First-principles data

At the r2SCAN level, TiMn3 (Cm, No. 8) shows a bulk modulus of 73 GPa.
According to r2SCAN+DMFT at 600 K with a fixed double counting, paramagnetic, Ti6GaC3 (P2_1/m, No. 11) has a paramagnet's gap by DMFT of 0.0 eV, a mass enhancement by DMFT of 1.13, an electronic heat capacity coefficient γ by DMFT, per formula unit of 15.4 mJ/(mol K²), a largest instantaneous local moment along one axis by DMFT of 1.57 μB and a paramagnet's largest lasting local moment along one axis by DMFT of 0.10 μB.
At the r2SCAN level, antiperovskite Co3ZnC shows a density of 8.19 g/cm³, an energy above competing phases of 131 meV/atom, a cohesive energy of 4.55 eV/atom and a states at Fermi level of 0.57 per eV per atom.
According to r2SCAN, Co2C (Pnnm) (remark: the crystal is unstable) has an energy given off on taking up solid S of 1.40 eV per S atom.
According to r2SCAN, Sr6Rh5O15 (R32) has a volume of 13.6 Å³ per atom.
As measured, HfN (Fm-3m) has a volume of 11.53 Å³/atom (diffraction). According to r2SCAN, HfN (P6_3/mmc, No. 194) has a volume of 11.8 Å³ per atom.
According to r2SCAN, the (111) surface of C15 HfW2 (Fd-3m) has a surface energy of 3.46 J/m².
According to r2SCAN, the (601) surface plane of V8MoCr2 (C2/m, No. 12) has a surface energy of 2.61 J/m².
According to r2SCAN, the (10-12) surface plane of Ti2Al (P6_3/mmc, No. 194) has a work function of 3.97 eV.
According to r2SCAN, GaHf6N3 (P21/m) has a bulk modulus of 172 GPa.
As measured, ScVO4 (I41/amd) has a volume of 11.72 Å³/atom (diffraction). According to r2SCANh, scheelite-type ScVO4 has a volume of 10.3 Å³ per atom.
According to HSE06, AgZn2AlSe4 (I-42m, No. 121) has a computed least direct gap of 2.21 eV.
According to r2SCAN+DMFT at 600 K with a fixed double counting, paramagnetic, DyFeAl4 (Pmma, No. 51) (remark: 4f levels left out; 4f moments left out) has a paramagnet's gap by DMFT of 0.0 eV, a mass enhancement by DMFT of 1.22, an electronic heat capacity coefficient γ by DMFT, per formula unit of 7.6 mJ/(mol K²), a largest instantaneous local moment along one axis by DMFT of 1.64 μB and a paramagnet's largest lasting local moment along one axis by DMFT of 0.23 μB.
According to r2SCAN, FeIr (Pm-3m, No. 221) has a bulk modulus of 258 GPa.
According to r2SCAN, ZrMnSi (Pnma, No. 62) has a largest atomic moment of 3.23 μB, a magnetisation of 0.00 T, a size of the spin polarisation at Fermi level of 0.00 % and a lead of parallel spins over the best other order of -71 meV per magnetic atom.
At the r2SCAN level, the (01-11) surface plane of Sm3Mg2Al (P-3m1, No. 164) shows a work function of 3.29 eV.
According to r2SCAN+U, NaMn16O32 (Pm) has a shear modulus of 49 GPa and a Young's modulus of 130 GPa.
According to r2SCAN, the (11-20) surface plane of Zr2FeCo3 (R-3m, No. 166) has a surface energy of 2.44 J/m².
At the PBEsol+DMFT at 600 K with a fixed double counting, paramagnetic level, FeCoB2 (Pmc2_1, No. 26) shows a paramagnet's gap by DMFT of 0.0 eV, a mass enhancement by DMFT of 1.93, an electronic heat capacity coefficient γ by DMFT, per formula unit of 20.7 mJ/(mol K²), a largest instantaneous local moment along one axis by DMFT of 1.84 μB and a paramagnet's largest lasting local moment along one axis by DMFT of 0.74 μB.
According to r2SCAN+rVV10, Ca13Al14 (C2/m, No. 12) has a computed band gap of 0.00 eV.
At the HSE06 level, Ba2CeMnO5 (Pnma, No. 62) shows a largest atomic moment of 3.90 μB, a magnetisation of 0.00 T and a lead of parallel spins over the best other order of -58 meV per magnetic atom.
At the r2SCAN level, GaAl7N8 (Cm, No. 8) shows an energy of formation of -1.51 eV per atom.
According to r2SCAN+rVV10, Cs4InI5 (I4, No. 79) has a density of 4.00 g/cm³, an energy above competing phases of 56 meV/atom and a cohesive energy of 2.79 eV/atom.
According to r2SCAN+U, PtVO4 (Cmmm, No. 65) has a density of 8.29 g/cm³ and an energy above competing phases of 6 meV/atom.
At the LDA level, ScBC (Cmcm, No. 63) (compare: mixture) shows a volume in LDA of 10.19 Å³ per atom and a formation energy in LDA of -0.582 eV per atom.
At the r2SCAN level, Zr4Zn2O (Pbam) shows a volume of 18.6 Å³ per atom.
According to r2SCAN, Ta3BC2 (Cmcm, No. 63) has a density of 14.25 g/cm³, a cohesive energy of 8.30 eV/atom and a states at Fermi level of 0.213 per eV per atom.
According to PBEsol+DMFT at 600 K with a fixed double counting, paramagnetic, Co2Al3 (P-3m1, No. 164) (double counting: fixed, bands: pbesol, kelvin: 600) has a paramagnet's gap by DMFT of 0.0 eV, a mass enhancement by DMFT of 1.34, an electronic heat capacity coefficient γ by DMFT, per formula unit of 13.9 mJ/(mol K²), a paramagnet's largest lasting local moment along one axis by DMFT of 0.18 μB and a largest instantaneous local moment along one axis by DMFT of 1.34 μB.
At the HSE06 level, Cu6Hg3As4S12 (R3) shows an energy of formation of -0.28 eV per atom.
At the derived from diffusion Monte Carlo on cohesion (with LDA's fixed nodes) and from the RPA on formation and cohesion (on r2SCAN's orbitals) level, SbSiTe3 (R-3, No. 148) shows a shortfall of the RPA's cohesive energy of 0.09 eV per atom.
According to HSE06, NaZnAs (P4/nmm) has a computed least direct gap of 1.28 eV.
According to r2SCAN, Ti2S3 (C2/m, No. 12) has a volume of 17.5 Å³ per atom.